First-principles data

InCdNiLi (F-43m) | r²SCAN | density: 7.71 g/cm³ | energy above competing phases: 26 meV/atom | cohesive energy: 2.64 eV/atom | states at Fermi level: 0.35 per eV per atom
scheelite-type NaIO4 (I41/a) | HSE | calculated band gap: 3.91 eV
InTeI (R-3m) | rev-vdW-DF2 | density: 5.15 g/cm³; vs observed: InTeI (monoclinic, P21/c): density 5.07 g/cm³ (experimental density, not X-ray)
IrScBa<sub>2</sub>O<sub>6</sub> (Fm-3m) | GGA-PBE | magnetic moment: 0.20 μB per atom
Mn<sub>2</sub>MgAs<sub>2</sub> (P-4m2) | r²SCAN | calculated least direct gap: 1.15 eV
NaB<sub>2</sub>F<sub>7</sub> (Pnn2) | GGA-PBE | density: 1.60 g/cm³ | cohesive energy: 5.06 eV/atom
LiNiO2 (P2/c) | PBE+U | calculated band gap: 0.00 eV; vs observed: LiNiO2 (R-3m): band gap 0.4 eV (powder)
In<sub>2</sub>Sr<sub>3</sub>P<sub>4</sub> (Pnnm) | r²SCAN | formation energy: -1.02 eV per atom
LaRhAs (I41md) | r2SCAN+rVV10 | volume: 21.8 Å³ per atom; vs observed: volume 21.84 Å³/atom (diffraction)
Rb<sub>2</sub>SiBrF<sub>5</sub> (I4mm) | r2SCAN+rVV10 | volume: 18.6 Å³ per atom
TlGeI<sub>3</sub> (R3m) | HSE | calculated band gap: 1.44 eV
K2NaPuF6 (Fm-3m) | HSE | calculated band gap: 3.25 eV
AlSeCl (Pmn2<sub>1</sub>) | r2SCAN+rVV10 | magnetic moment: 0.00 μB per atom
BaSrCo2O6 (P-6m2) | r2SCAN+U (remark: the magnetic order is undecided) | largest atomic moment: 0.96 μB | magnetisation: 0.18 T | lead of parallel spins over the best other order: 0.0 meV per magnetic atom
U<sub>2</sub>BC (C2/m) | GGA-PBE | density: 15.07 g/cm³ | energy above competing phases: 91 meV/atom | cohesive energy: 6.91 eV/atom | states at Fermi level: 1.54 per eV per atom
SrBaPI (R3m) | evGW0 | calculated band gap: 2.82 eV
VFe<sub>2</sub>O<sub>5</sub> (C2/c) | r2SCAN+U | energy above competing phases: 50 meV/atom
AlRb<sub>3</sub>F<sub>6</sub> (Fm-3m) | r²SCAN | density: 3.79 g/cm³ | energy above competing phases: 14 meV/atom | cohesive energy: 4.52 eV/atom
HfMgLu<sub>2</sub>O<sub>6</sub> (R3) | r²SCAN | calculated least direct gap: 5.18 eV
WGdB<sub>3</sub> (P2<sub>1</sub>/m) | GGA-PBE | largest atomic moment: 6.91 μB | magnetisation: 0.00 T | size of the spin polarisation at Fermi level: 0.0 % | lead of parallel spins over the best other order: -6 meV per magnetic atom
KRuO<sub>3</sub>H (I4<sub>1</sub>/amd) | r²SCAN | largest atomic moment: 1.02 μB | magnetisation: 0.00 T | lead of parallel spins over the best other order: -78.1 meV per magnetic atom
RhPtCa<sub>2</sub>O<sub>6</sub> (P2<sub>1</sub>/m) | r²SCAN (remark: the magnetic order is undecided) | largest atomic moment: 0.45 μB | magnetisation: 0.10 T | size of the spin polarisation at Fermi level: 96 % | lead of parallel spins over the best other order: 0.0 meV per magnetic atom
Sn<sub>2</sub>Pd<sub>4</sub>Sr (I4/mcm) | GGA-PBE | volume: 20.8 Å³ per atom
TiAc<sub>2</sub>O<sub>2</sub>N<sub>2</sub> (Imm2) | r2SCANh | volume: 15.1 Å³ per atom